DFT results

AM05 gives Ti2ZnN (P63/mmc) an average volume per atom of 12.8 Å³ per atom.

HSE06+D3(BJ) gives Hf2TiSe3Te3 (P3m1) (at 0.5 GPa) a calculated VBM–CBM gap of 0.00 eV.

HSE gives Ta2MoO8 (Cmm2) (on the lattice of V2MoO8) a calculated VBM–CBM gap of 2.92 eV.

GGA-PBEsol gives Al3Ir2RhZr3 (P-62m, no. 189) a wavenumber of the lowest-lying optical phonon at the Brillouin zone centre (negative if imaginary) of 110.5 cm⁻¹.

r²SCAN predicts that Ir3V (P6_3/mmc, no. 194) has an intrinsic resistivity at 300 K of 12.0 micro-ohm cm.

r²SCAN predicts that Nb3Ta2V (R-3m, no. 166) has an electronic DOS in a window of about ±0.2 eV centered on the Fermi energy of 0.895 states/eV per atom.

Stillinger-Weber (force field) predicts that Cd6S3Se2Te (P31m, no. 157) has a B_0 of 55 GPa.

HISS predicts that BC3Hf3 (P4/mmm, no. 123) has an average volume per atom of 11.8 Å³ per atom.

HSE12 predicts that GeMn2 (P6_3/mmc, no. 194) has a calculated VBM–CBM gap of 0.00 eV.

r²SCAN gives CoPbF6 (R-3) a S-wave velocity of the polycrystalline material of 2.036 km/s and a Debye temperature from elastic constants of 277.0 K.

r²SCAN gives ordered Cd0.25Zn0.75O (R-3m, no. 166) an average volume per atom of 10.5 Å³ per atom.

r²SCAN predicts that Sc2TeSe3 (P1) has an a-axis lattice constant of 6.739 Å, a unit cell dimension b of 6.801 Å, a c lattice constant of 7.598 Å, a mass density of 4.793 g/cm³, a mean nearest-neighbour distance of 2.632 Å and a shortest Se–neighbor distance in the first coordination shell of 2.383 Å.

rev-vdW-DF2 predicts that ordered Cd0.25Zn0.75Se0.5S0.25Te0.25 (Cm, no. 8) has a harmonic mean of the directional hole effective masses of 0.199 m₀.

BLYP gives IO6RhSr (P312, no. 149) a B_0 of 77 GPa.

GGA-PBEsol gives FInO3Se (P2_1/m, no. 11) an electron band mass of 0.59 m₀.

GGA-PBEsol gives GaIr3V2 (P4/mmm, no. 123) a B_0 of 278 GPa.

GGA-PBEsol gives CSSc2 (R-3m, no. 166) (in the unit cell of Sc2NS) a mean nearest-neighbour distance of 2.345 Å and a mean bond length between the C site and its 6 nearest neighbours of 2.277 Å.

PET-OMat-S (machine-learned potential) gives ordered Hf0.75Ti0.25GaSb (I4mm, no. 107) a G_VRH of 35.01 GPa, a Young's modulus (Voigt–Reuss–Hill average) of 92.01 GPa, a maximum phonon frequency at Γ (simulation cell) of 204.6 cm⁻¹, a ΔH_mix relative to TiGaSb (P4/nmm) and HfGaSb (P4/nmm) of 8.841 meV atom⁻¹, a polycrystalline Poisson's ratio ν (Hill average) of 0.314 and a polycrystalline longitudinal sound velocity of 3.825 km/s.

HSE predicts that BaSr2MgSi2O8 (P-3m1) (on the lattice of BaCa2MgSi2O8) has a mean nearest-neighbour distance of 1.821 Å and a mean bond length between the Sr site and its 4 nearest neighbours of 2.612 Å.

In the lab, unstrained CuGeO3 (Pmma) shows a volume of 11.98 Å³/atom (diffraction). HSE06+D3(BJ) gives orthorhombic copper germanate (-1% [010] uniaxial strain) (remark: not the ground state) an average volume per atom of 11.7 Å³ per atom.

In experiments on Ga0.75Al0.25As (alloy, F-43m), the band gap is 1.81 eV (film, 300 K, direct, reflectivity). HSE gives ordered Ga0.75Al0.25As (Amm2, no. 38) a calculated VBM–CBM gap of 1.51 eV.

GGA-PBEsol predicts that C3CaCd2N6 (C2/m, no. 12) (remark: doubtful: it relaxed to a cell whose proportions differ from the given one's by over 8%) has a B_0 of 89 GPa.

mBEEF gives Bi2S6Sr (P-31m, no. 162) (-1% [1-100] uniaxial strain) an E_strained − E_unstrained of 0.359 meV atom⁻¹ and a uniaxial stress (tension positive) of -0.378 GPa.

In experiments on unstrained WB (I41/amd), the volume is 10.27 Å³/atom (diffraction). r²SCAN gives beta-tungsten monoboride (Cmcm, no. 63) (+2.4% [010] uniaxial strain) an average volume per atom of 10.4 Å³ per atom.